Crystal; Symmetry; System; Method; Remark; Result; expt.
PbSnTe2; R3m; -2.4% uniaxial strain along [1-100]; CHGNet 0.3.0 (machine-learned potential); without LO-TO splitting; ω_max(Γ) 95 cm⁻¹; unstrained Pb0.5Sn0.5Te (alloy, cubic rocksalt, Fm-3m): highest zone-centre phonon = 29.04 cm⁻¹ (5 K, inelastic neutron scattering)
tetragonal Zn2GeTe4; I-42m, #121; +1.5% [100] uniaxial strain; PBEsol; without LO-TO splitting; ω_max(Γ) 221 cm⁻¹; -
monoclinic MgSnP2O8; C2/m, #12; -; PET-OMAD-S (machine-learned potential); without LO-TO splitting; ω_max(Γ) 1205 cm⁻¹; -
K2Rb2SeTe; R3m; -; r²SCAN; doubtful; directionally averaged hole effective mass (harmonic mean) 2.745 m0; -
trigonal TiPtS2Te2; P3m1, #156; -; r2SCAN+rVV10; -; volume per atom 23.4 Å³/atom; -
orthorhombic NaBiHf2O6; Imm2, #44; -; GW (G0W0 from r2SCAN); -; theoretical VBM–CBM gap 4.34 eV; -
tetragonal ReAlSi; I4mm, #107; -; PBEsol; -; "frequency of the lowest Γ-point optical mode (negative values denote imaginary frequencies) 260.5 cm⁻¹; average lattice thermal conductivity at 300 K 22.48 W/m·K; lattice thermal conductivity perpendicular to the c axis at 300 K 23.13 W/m·K; c-axis component of the lattice thermal conductivity tensor at 300 K 21.19 W/m·K; average lattice thermal conductivity of the isotopically pure crystal at 300 K 22.75 W/m·K"; -
triclinic Mg2Hg4Se3S3; P1, #1; -; PBEsol; -; "aggregate shear-wave velocity VS 1.541 km/s; Debye temperature from elastic constants 174.6 K"; -
cubic W3Ti; Pm-3n, #223; -; MS2; doubtful: it includes the strain energy of another functional's geometry; ΔEf 0.10 eV per atom; -
MgTe; Fm-3m; -; QSGW; -; theoretical VBM–CBM gap 1.65 eV; MgTe (phase not stated): band gap = 3.6 eV
tetragonal Fe3GeAl2; P4/mmm, #123; -; HSE03; doubtful: the cell isn't fully relaxed; volume per atom 13.0 Å³/atom; -
ScHfO; P4/nmm; -; r²SCAN; -; "DOS near EF (about ±0.2 eV) 0.554 states/eV per atom; unscreened plasma energy averaged over polarisation directions 3.583 eV; unscreened plasma energy in the basal plane 3.636 eV; Drude plasma frequency for light polarized along c 3.474 eV; product of resistivity and electron mean free path, averaged over directions 14.32 10⁻¹⁶ Ω m²; resistivity–mean free path product in the basal plane 15.28 10⁻¹⁶ Ω m²"; -
monoclinic Mg6Ga3SiGe2; C2, #5; -; PBEsol; -; volume per atom 19.4 Å³/atom; -
hexagonal CoCu2; P-62m, #189; at the lattice parameters of CoAl2; HSE06; -; "DOS near EF (about ±0.2 eV) 0.355 states/eV per atom; spin polarisation near the Fermi level -26.94 %; largest single-site spin moment (m_max) 2.000 Bohr magnetons"; -
tetragonal ordered Hg0.5Zn0.5Te; P-4m2, #115; -1.5% (001) biaxial strain; HSE06; -; theoretical minimum direct band gap 0.901 eV; -
monoclinic Y2LuF3Br6; C2/m, #12; -; vdW-DF; -; me* 0.85 m0; -
tetragonal TiNb2Rh3; P4/mmm, #123; -; SevenNet-l3i5 (machine-learned potential); -; ΔEf -0.52 eV per atom; -
Mg2Zn2S3Se; Pm; -0.8% uniaxial strain along [010]; PET-MAD-S 1.6 (machine-learned potential); -; "strain-induced change in total energy 0.313 meV/atom; uniaxial stress (tension positive) -0.575 GPa"; -
trigonal BaPbWO6; P312, #149; -; AM05; -; theoretical VBM–CBM gap 1.38 eV; -
CuBS2; I-42d; +3% biaxial strain in the (110) plane; GW (G0W0 from HSE06); -; theoretical VBM–CBM gap 2.91 eV; CuBS2 (I-42d): optical gap = 3.61 eV (at an unstated temperature, by diffuse reflectance, on a powder)
trigonal SrLaAg2P2; P-3m1, #164; -; PET-OMAD-S (machine-learned potential); -; "G_VRH 40.59 GPa; VRH-averaged elastic modulus E 101.6 GPa; single-crystal elastic constant C11 148.2 GPa; single-crystal elastic constant C12 53.52 GPa; single-crystal elastic constant C13 39.02 GPa; single-crystal elastic constant C33 83.15 GPa"; -
rhombohedral La2Rh; R-3m, #166; -; optB88-vdW; -; "DOS near EF (about ±0.2 eV) 1.088 states/eV per atom; average Fermi velocity 3.456 10⁵ m/s"; -
InAl3Sb4; Pmm2; +0.8% uniaxial strain along [100]; PBEsol; -; "strain-induced change in total energy 0.430 meV/atom; uniaxial stress (tension positive) 0.565 GPa"; -
Cs2RbInF6; R-3; -; PBEsol; -; "D_calc 4.606 g/cm³; avg. NN distance rNN 2.331 Å; lattice constant a 6.740 Å; c lattice constant 15.95 Å; mean bond length between the In site and its 6 nearest neighbours 2.090 Å"; -
Zr2MnTi3Nb3Au3; Cmm2; -; PET-OMat-S (machine-learned potential); -; volume per atom 17.9 Å³/atom; -
rhombohedral yttrium nickelate; R-3c, #167; -; PBEsol+DMFT; -; theoretical VBM–CBM gap 0.00 eV; -
tetragonal KAlS2; I-4m2, #119; -; PBEsol; -; "directionally averaged hole effective mass (harmonic mean) 1.071 m0; G_VRH 23.77 GPa; VRH-averaged elastic modulus E 60.41 GPa; single-crystal elastic constant C11 113.4 GPa; single-crystal elastic constant C12 4.41 GPa"; -
tetragonal BaCdAsH; P4/nmm, #129; -; PBEsol; -; B0 40 GPa; -
trigonal TaMoSSe3; P3m1, #156; -; PBEsol+DMFT; -; "long-time d-shell moment in the paramagnet (maximum over sites) 0.000 Bohr magnetons; maximum equal-time d-shell moment 1.757 Bohr magnetons; quasi-particle mass in units of the bare band mass 1.003"; -
SrLaPt2Ga2; P-3m1; -; PBEsol; -; electrical resistivity at 300 K 28.4 μΩ cm; -
monoclinic K2LiScI3Br3; Cm, #8; -; BEEF-vdW; -; ΔH_mix relative to K2LiScBr6 (I4/m) and K2LiScI6 (I4/m) 0.234 meV/atom; -
rhombohedral BaPbTe2; R-3m, #166; -; optB88-vdW; -; theoretical minimum direct band gap 1.620 eV; -